Calculated properties

CuAu-ordered Ga0.5In0.5P, pressurized to 1.5 GPa | GFN1-xTB (tight binding) | lowest optical phonon at the zone centre (negative if imaginary) 65.30 cm⁻¹
InN (indium nitride) in F-43m, No. 216 | LDA | shear modulus (Hill average) 52.80 GPa | Young's modulus (Hill average) 140.4 GPa | energy relative to the wurtzite structure 11.41 meV/atom | Poisson's ratio (Hill average) 0.329 | Vickers hardness (empirical estimate) 7.973 GPa | longitudinal speed of sound in a polycrystal 5.467 km/s; vs observed: InN (P63mc): Vickers hardness 11.2 GPa
rock salt titanium nitride, -4.5% equibiaxial strain in (001) | r2SCAN (remark: without LO-TO splitting) | highest zone-center phonon frequency 673 cm-1
ordered Ta0.5Nb0.5C in P4/mmm, No. 123, uniaxially strained by +0.75% along [110] | TPSS | volume 11 Å³/atom
Ru2NiAl in Fm-3m, No. 225, pressurized to 2 GPa | PBEsol | volume 12 Å³/atom
ordered Hf0.5Ti0.5O2 in I-4m2, No. 119, +2.4% equibiaxial strain in (001) | GW (G₀W₀@PBE) | calculated band gap 3.7 eV; vs observed: Hf0.5Ti0.5O2 (orthorhombic, Pbcn): optical gap 3.42 eV (film, annealed, indirect allowed transition, XPS Hf:Ti 0.38:0.62, optical absorption)
ordered Ga0.5Al0.5P0.25Sb0.75 in Pm, No. 6, +0.75% equibiaxial strain in (001) | PBEsol | volume 27 Å³/atom
4H-ZnS in P63mc | PBEsol | mean electron effective mass 0.17 m_e; vs observed: ZnS (phase not stated): electron mass 0.28 m_e (at Γ)
ordered AlSb0.25P0.75 in P-43m, No. 215 | GFN1-xTB (tight binding) | lowest optical phonon at the zone centre (negative if imaginary) 74.37 cm⁻¹
AuO2 (gold dioxide) in R-3m, No. 166 | optB88-vdW | density of states within about 0.2 eV of the Fermi level 0.813 states/eV per atom | mean Fermi velocity 2.282 10⁵ m/s | energy relative to the Fmmm (form 1) structure -137.9 meV/atom
ordered LiCl0.8Br0.2 in I4/mmm, No. 139 | LDA (VWN) | calculated band gap 5.6 eV
ω-tantalum | PBE | elastic constant C44 -6.52 GPa
WGeSi in I4mm, +3% biaxial strain in the (001) plane | PBE | density of states within about 0.2 eV of the Fermi level 0.145 states/eV per atom | energy relative to the unstrained cell 34.07 meV/atom | mean in-plane stress, positive in tension 11.85 GPa
ordered KTa0.5Nb0.5O3 in P4/mmm, No. 123, -0.5% equibiaxial strain in (110) | PBEsol | volume 13 Å³/atom
indium monotelluride-II | PBE | density of states within about 0.2 eV of the Fermi level 0.496 states/eV per atom | mean Fermi velocity 9.352 10⁵ m/s | Drude plasma energy (mean over directions) 6.520 eV | resistivity times mean free path, ρλ (mean over directions) 12.12 10⁻¹⁶ Ω m²
RhCo11 in Pmm2, at 20 GPa | PBEsol | volume 10 Å³/atom
PdZrP2 in P4/nmm | PBE | lowest optical phonon at the zone centre (negative if imaginary) -88.74 cm⁻¹
Heusler FeCo2In in Fm-3m, -1.5% biaxial strain in the (001) plane | PBE | volume 13 Å³/atom; vs observed: unstrained FeCo2In (Fm-3m): volume 11.67 Å³/atom (diffraction)
Pb2HfSnO6 in P4/mmm, No. 123, pressurized to 5 GPa | r2SCAN | volume 13 Å³/atom
L12 Ni3Fe in Pm-3m | LDA (remark: doubtful) | mean Fermi velocity 2.686 10⁵ m/s
MnFePd6 in P4/mmm, No. 123, at the lattice parameters of MnFeNi6 | PBEsol | net magnetic moment 1.0 μB/atom
YSc2InN4 in P4/mmm, No. 123 | PBE | elastic constant C44 131.6 GPa
In3PAs2 in P3m1, No. 156 | PBEsol | volume 27 Å³/atom
gray As in R-3m, at 2 GPa, started as C2/m | PBE+D3(BJ) | enthalpy relative to the Cmce structure -56.77 meV/atom